| formula | symmetry | case | method | remark | cell volume per atom [Å3/atom] | experimental value |
|---|---|---|---|---|---|---|
| Mo2N | R-3m | pressure: 2 GPa | DFT-r2SCAN | - | 11.9 | Mo2N (I41/amd) at ambient pressure: volume = 11.76 Å³/atom (diffraction) |
| AuBrRb2 | Cmcm | - | WC | - | 37.7 | - |
| AlIn2Sc3 | P4/mmm | - | rMS-RPBEl | - | 21.7 | - |
| Br4InRb2Tl | P2/m | - | r²SCAN+rVV10+SOC | - | 37.9 | - |
| TlTeS | P1 | +0.75% biaxial strain in the (001) plane | DFT-PBEsol | - | 28.9 | - |
| Ge3SiTa4Ti4 | Amm2 | (100) biaxial strain, ε = -2.4% | DFT-r2SCAN | - | 16.3 | - |
| BiCuSe3Sr | P21/m | - | DFT-PBEsol | - | 25.7 | - |
| B3O6P | C2 | - | DFT (LDA) | - | 9.8 | - |
| GeMn2SnSr2 | Imma | - | PET-OMat-S (machine-learned potential) | not the ground state | 26.8 | - |
| LaIr2B2N | I4/mmm | -0.8% uniaxial strain along [001] | SevenNet-0 (machine-learned potential) | - | 13.1 | - |
| CuGe3La3 | Imm2 | - | DFT-r2SCAN | - | 25.0 | - |
| InAlN2 | P3m1 | -1% biaxial strain in the (11-20) plane | OFR2 | - | 12.8 | - |
| BIn2P3 | I-4m2 | - | PET-OMat-S (machine-learned potential) | - | 20.7 | - |
| CaPt3SrZn | R3m | pressure: 10 GPa | DFT-r2SCAN | - | 17.8 | - |
| Rb2PdF3Cl | Amm2 | - | SevenNet-l3i5 (machine-learned potential) | - | 24.6 | - |
| MgAu2ZnGa | P3m1 | - | PET-MAD-S 1.6 (machine-learned potential) | - | 18.3 | - |
| PdNiIn2 | Fm-3m | - | HSE12s | - | 16.3 | - |
| Au2CaP4 | I4/mmm | - | vdW-DF3-opt1 | - | 20.9 | - |
| InLuScZn | I4/mmm | (110) biaxial strain, ε = +3% | DFT-r2SCAN | - | 22.0 | - |
| S3SeSn2 | P-1 | - | HSE06+D3(BJ) | - | 22.8 | - |
| GeSb4SiZn2 | I-4 | - | DFT-PBEsol | - | 27.6 | - |
| L12 FePd3 | - | (110) biaxial strain, ε = +1.5% | DFT (LDA) | - | 13.9 | - |
| O5Ta2 | Pmmn | - | DFT-PBEsol | - | 13.8 | O5Ta2 (Pmmm): volume = 12.73 Å³/atom (diffraction) |
| Hf3P4Ti | P3m1 | - | rev-vdW-DF2 | - | 17.3 | - |